First-principles data

| compound | space group | system | method | remark | result | experiment |
|---|---|---|---|---|---|---|
| Mg2Cd3Se3Te2 | R3m | (11-20) surface, 8.8 Å film | hybrid DFT (HSE06) | - | E_vac − E_VBM 6.13 eV | - |
| Zr5Al2Sn | Fmmm, orthorhombic | point defect Sn_{Zr}^× (14-fold site), 32-atom simulation cell, with respect to the elemental phases | PET-OMat-S (machine-learned potential) | - | formation enthalpy 0.22 eV | - |
| Hg2ZnSTe2 | Cm | neutral Hg vacancy (site 1 of 4), 36-atom cell | DFT (PBEsol) | - | mean outward NN displacement Δr around the defect -0.316 Å; displacement d_max of the most displaced host atom 0.417 Å | - |
| Th3P4-type La3Se4 | - | point defect Br_{Se}, sublattice concentration 1/16 | PET-OMat-S (machine-learned potential) | - | substitutional energy 0.70 eV | - |
| strontium thioaluminate | Cccm, orthorhombic | point defect Zn_{Al}, sublattice concentration 1/12 | hybrid DFT (HSE06) | doubtful | total spin moment per cell 0.500 Bohr magnetons; maximum site-projected spin moment 0.121 Bohr magnetons | - |
| Cs3NaLa2Ru2O12 | P-4m2 | - | DFT (r2SCAN) | - | ρ 5.697 g cm⁻³; average nearest-neighbor distance 2.163 Å; a-axis lattice constant 6.082 Å; cell parameter along the c axis 8.616 Å; mean bond length at the Cs site for 12-fold coordination 3.069 Å; mean bond length at the Na site for 12-fold coordination 3.012 Å | - |
| Ba6Au3Sb2As | Immm, orthorhombic | - | hybrid DFT (HSE06) | - | K_0 34 GPa | - |
| ZrPtPd4 | F-43m | - | SevenNet-l3i5 (machine-learned potential) | - | ΔH_f -0.41 eV/atom | - |
| HfZrNb2Sn2 | I4mm, tetragonal | point defect V_{Hf}^×, supercell of 30 atoms | DFT (PBEsol) | - | mean density of states in a window of roughly ±0.4 eV centred on E_F 0.699 states/eV per atom | - |
| Y3Cu | P4/mmm | (110) surface, 9.8 Å film | DFT (r2SCAN) | - | mean density of states in a window of roughly ±0.2 eV centred on E_F 1.511 states/eV per atom | - |
| Al5P3AsSb | R3m, rhombohedral | point defect S_{As}, sublattice concentration 1/4 | hybrid DFT (HSE06) | - | computed max. energy gap near E_F 0.489 eV; computed energy of the lowest unoccupied state relative to the highest occupied state 0.000 eV | - |
| VMo8 | I4/mmm, tetragonal | point defect Vac_{Mo}^× (next to 8 Mo), 27-atom host supercell, Mo-rich regime | DFT (PBEsol) | - | formation enthalpy 3.20 eV | - |
| LaPt4CuGa2 | R-3m, rhombohedral | (11-20) slab, 10.6 Å slab | r2SCAN+SOC | - | work function 4.46 eV | - |
| monoclinic fergusonite lutetium orthoniobate | - | (110) slab, 14.0 Å slab | MACE-MPA-0 (machine-learned potential) | - | E_surf 1.09 J/m² | - |
| Sc4PdGa3 | Pmm2, orthorhombic | point defect V_{Ga}^× (site 1 of 3), 32-atom simulation cell, with respect to the elemental phases | DFT (PBEsol) | - | formation enthalpy 2.08 eV | - |
| hP12-WB2 | P63/mmc | S substituting for B (site 3 of 3), 1 in 32 | DFT (PBEsol) | - | mean density of states in a window of roughly ±0.4 eV centred on E_F 0.269 states/eV per atom | - |
| L12 Fe3Ga | - | - | PBEsol+DMFT | - | largest persistent d-electron local moment in the paramagnet 1.648 Bohr magnetons; largest instantaneous d-shell moment m_inst 2.252 Bohr magnetons | - |
| CsNaCuP | P2_1/m, monoclinic | - | DFT (PBEsol) | - | m_e* 0.23 mₑ | - |
| Sr2Pt4PdGa3 | P-4m2 | neutral Pt vacancy (site 3 of 3), 30-atom cell, from the pure elements | mBEEF | doubtful: it includes the strain energy of another functional's geometry | formation enthalpy 0.98 eV | - |
| Sr5N2S2 | C2/m, monoclinic | (010) slab, 4.9 Å slab | DFT-LDA | doubtful: it includes the strain energy of another functional's geometry | E_surf 0.75 J/m² | - |
| chalcopyrite silver indium disulfide | I-42d, tetragonal | - | r2SCAN0 | - | computed max. energy gap near E_F 2.543 eV; computed energy of the lowest unoccupied state relative to the highest occupied state 2.543 eV | band gap 1.87 eV (300 K) |
| HgMnO3 | R-3, rhombohedral | point defect Mn_{i}^×, supercell of 30 atoms | DFT (r2SCAN) | doubtful: the moment doesn't fit the electron count, so bands are partly filled on this k-mesh | total spin moment per cell 3.251 Bohr magnetons; maximum site-projected spin moment 4.169 Bohr magnetons | - |
| USbS | P4/nmm | Pu substituting for U, 1 in 8 | DFT (PBEsol) | - | mean density of states in a window of roughly ±0.4 eV centred on E_F 1.772 states/eV per atom; DOS spin polarization near E_F 78.54 %; total spin moment per cell 22.47 Bohr magnetons; maximum site-projected spin moment 4.779 Bohr magnetons | - |
| UCuSb2 | P4/nmm, tetragonal | (100) slab, 6.4 Å slab | DFT-LDA | - | work function 4.11 eV | - |
| Al2SnWO8 | Cm, monoclinic | point defect Bi_{Sn}, sublattice concentration 1/4 | DD-RSH-CAM | - | computed energy of the lowest unoccupied state relative to the highest occupied state 2.555 eV; total spin moment per cell 1 Bohr magnetons; maximum site-projected spin moment 0.216 Bohr magnetons | - |
| Ta2Al | I4_1/amd, tetragonal | point defect N_{i}^×, 24-atom host supercell, Al-rich regime | SevenNet-l3i5 (machine-learned potential) | - | formation enthalpy -2.53 eV | - |
| Ru3Te8 | R-3, rhombohedral | point defect Ru_{i}^×, supercell of 33 atoms | hybrid DFT (HSE06) | - | computed energy of the lowest unoccupied state relative to the highest occupied state 0.000 eV | - |
| VGeSb | P4/nmm, tetragonal | - | DFT (PBEsol) | - | atomic volume 16.9 Å3/atom | - |
| VCr2 | Cmcm, orthorhombic | (010) slab, 6.1 Å slab | DFT (PBEsol) | - | E_surf 3.40 J/m² | - |
| In4BiTe2 | I4_1/amd, tetragonal | point defect Cl_{Te}, sublattice concentration 1/8 | DFT (r2SCAN) | doubtful: the cells may differ in a second way, such as a distortion that only some of them made, so their differences needn't come from the stated change | ⟨d_NN⟩ (dopant site, 6-fold coordination) 3.161 Å; volume change per atom 0.846 % | - |
| CaGe3 | I4/mmm, tetragonal | (101) slab, 12.6 Å slab | hybrid DFT (HSE06) | - | work function 4.14 eV | - |
| RhPd8 | I4/mmm, tetragonal | - | r2SCAN+SOC | - | mean density of states in a window of roughly ±0.2 eV centred on E_F 2.021 states/eV per atom | - |